Computed values

Ge2SSe, Al substituting for Ge (next to 2 S and 1 Se) in a sheet, 12.5% Al by HSE03 -> computed maximum gap around the Fermi energy 0.426 eV, computed HOMO-LUMO gap 0.000 eV
rhombohedral Sc3Al2GaN6 (space group R3) by LDA -> computed maximum gap around the Fermi energy 2.828 eV, computed HOMO-LUMO gap 2.828 eV
ordered In0.5Ga0.5Te, atomically thin sheet by PBE -> computed maximum gap around the Fermi energy 1.412 eV, computed HOMO-LUMO gap 1.412 eV
hexagonal MgZn2O3 (space group P6_3mc), neutral Zn vacancy (site 1 of 2), 48-atom cell by r2SCAN -> computed maximum gap around the Fermi energy 1.741 eV, computed HOMO-LUMO gap 0.000 eV; vs measured: MgZn2O3 (alloy, P63mc): band gap 3.99 eV (film, optical transmission)
orthorhombic ordered Ge0.5Si0.5O2 (space group Pmmm) by LDA -> computed maximum gap around the Fermi energy 2.705 eV, computed HOMO-LUMO gap 2.705 eV
monoclinic ordered In0.8Al0.2P (space group Cm), Pb replacing In (site 2 of 4), 1 in 12 by HSE06 -> computed maximum gap around the Fermi energy 0.863 eV, computed HOMO-LUMO gap 0.000 eV; vs measured: In0.8Al0.2P (P63mc): band gap 1.8 eV (nanostructure, 300 K, broad cathodoluminescence peak assigned to the shell)
trigonal In2AlN3 (space group P3m1) by HSE06@PBE -> computed maximum gap around the Fermi energy 1.318 eV, computed HOMO-LUMO gap 1.318 eV
cubic SrTiO3 (space group Pm-3m) by HSE06 -> computed maximum gap around the Fermi energy 3.257 eV, computed HOMO-LUMO gap 3.257 eV; vs measured: band gap 3.2 eV (298 K)